Calculated properties

CdSiAs2 (P-4m2, tetragonal) by r2SCAN meta-GGA -> average volume per atom 24 Å3/atom
isoferroplatinum (FePt3) by HSE06 hybrid DFT (remark: not the ground state) -> average volume per atom 15 Å3/atom [expt.: volume = 14.42 Å³/atom (diffraction)]